Ba4Eu4Zn3PtO15 (P63mc): theory against experiment

### Volume
| source | value | notes |
|---|---|---|
| DFT (r2SCAN) | 14.66 Å³/atom | calculated |
| lab | 14.76 Å³/atom | diffraction |